First-principles data

rhombohedral Ti3Si4C7 [R3m], under biaxial strain of +1.6% in the (0001) plane / SevenNet-l3i5+D3(BJ) (machine-learned potential) / energy relative to the unstrained cell 6.010 meV/atom / mean in-plane stress, positive in tension 5.235 GPa
triclinic ordered Ba0.5Ca2.5IrO6 [P1] / r²SCAN / magnetic moment 0.30 μB/atom
orthorhombic TaNb2P3 [Immm], at 3 GPa / WC / density of states within about 0.2 eV of the Fermi level 0.640 states/eV per atom
orthorhombic ZrCuAl [Imma], ε_[010] = -1.5%, uniaxial / LDA / calculated band gap 0.00 eV
CaCl2-type PtO2 / HSE06 / calculated smallest direct gap 2.298 eV
SnSi6C2Ge5 [R3m], at 4.5 GPa / PET-OMAD-S (machine-learned potential) / volume 17.9 Å³/atom
monoclinic CdHfSi2O7 [C2] / PBEsol / median energy of the optical transitions 10.15 eV / hole mass (harmonic mean over directions) 2.123 m_e
CrPd6Au2 [C2/m] / PBEsol / density of states within about 0.2 eV of the Fermi level 1.248 states/eV per atom / spin polarisation near the Fermi level 42.82 % / largest spin moment on one atom 2.945 μB
tetragonal HfSiO4 [P-4m2] / PBE0 / calculated band gap 4.87 eV [observed: HfSiO4 (amorphous): band gap 6.0 eV]
Au2AlInS4 [P2221], on the lattice of Au2ScInS4 / HSE06 / calculated smallest direct gap 1.596 eV
NiPd4In [Cmmm], at 1.5 GPa / PBEsol / density of states within about 0.2 eV of the Fermi level 0.938 states/eV per atom / spin polarisation near the Fermi level -36.88 % / largest spin moment on one atom 0.423 μB
Heusler TiCo2Sn [Fm-3m] / LDA (remark: doubtful) / volume 13.2 Å³/atom [observed: volume 13.96 Å³/atom (diffraction)]
L12 YTl3 / SevenNet-l3i5 (machine-learned potential) / volume 27.3 Å³/atom [observed: volume 25.71 Å³/atom (diffraction)]
triclinic K2H4FeS2O10 [P-1] / HSE06 / largest spin moment on one atom 3.711 μB
cubic perovskite LaCoO3 / BLYP / density of states within about 0.2 eV of the Fermi level 0.896 states/eV per atom / spin polarisation near the Fermi level -79.74 %
rhombohedral Mg3IrO6 [R-3] / revTPSS / formation energy -1.82 eV/atom
orthorhombic CoPd [Pmma], +3% (001) biaxial strain, out-of-plane dimension fixed / vdW-DF / density of states within about 0.2 eV of the Fermi level 1.197 states/eV per atom / mean Fermi velocity 2.480 10⁵ m/s / spin polarisation near the Fermi level -78.96 % / largest spin moment on one atom 1.908 μB [observed: unstrained CoPd (phase not stated): ordered moment 2 μB (for Co, neutron diffraction)]
tetragonal Na2CdSnSe4 [I-4], in the Na2MnSnSe4 lattice / PBEsol / mean distance to the nearest neighbour 2.615 Å / mean distance from the Cd site to its 4 nearest neighbours 2.602 Å
orthorhombic In2Ga3AlAs6 [C222], +3% (001) biaxial strain, out-of-plane dimension fixed / PET-MAD-S 1.6 (machine-learned potential) / energy relative to the unstrained cell 17.58 meV/atom / mean in-plane stress, positive in tension 3.600 GPa
Ru2BiO6 [P-31m], +1% biaxial strain in the (0001) plane / LAK / reflectance at 589 nm 16.23 % / refractive index at 589 nm 2.094 / extinction coefficient at 589 nm 0.653 / refractive index at 193 nm 2.301 / extinction coefficient at 193 nm 1.745
orthorhombic CrSbO4 [Cmmm] / PBEsol / formation energy -1.73 eV/atom
rhombohedral Mg3HgZn3O7 [R3m] / SevenNet-0 (machine-learned potential) / bulk modulus 114 GPa
Hf4TaN4 [I4/m] / r²SCAN / volume 12.5 Å³/atom
monoclinic Na3SiTe3 [C2/m] / SevenNet-0 (machine-learned potential) (remark: without LO-TO splitting) / highest zone-center phonon 423 cm-1
tetragonal ordered Hg2PBr0.5Cl0.5 [I-4] / r²SCAN / calculated band gap 1.04 eV
orthorhombic In5Sb3S3 [Pmm2] / PBEsol / reflectance at 589 nm 36.75 % / refractive index at 589 nm 3.779 / extinction coefficient at 589 nm 1.029 / refractive index at 193 nm 1.052 / extinction coefficient at 193 nm 1.805
monoclinic Ag2Ni2TeO6 [C2/m] / PBEsol+SOC / magnetic moment 0.36 μB/atom
tetragonal Na3NbO8 [I-42m] / GW (G₀W₀@HSE06) / calculated smallest direct gap 6.401 eV
rhombohedral NaScAg2Cl6 [R3], at 6 GPa / HSE06 / volume 21.3 Å³/atom
tetragonal YTi2As3 [I4/mmm] / SevenNet-l3i5 (machine-learned potential) (remark: without LO-TO splitting) / highest zone-center phonon 249 cm-1
orthorhombic Cu5Ir [Cmmm] / PET-OMat-S (machine-learned potential) (remark: without LO-TO splitting) / highest zone-center phonon 238 cm-1
orthorhombic ordered Cd0.5Zn0.5Se0.25Te0.75 [Pmm2] / HSE06 / formation energy -0.63 eV/atom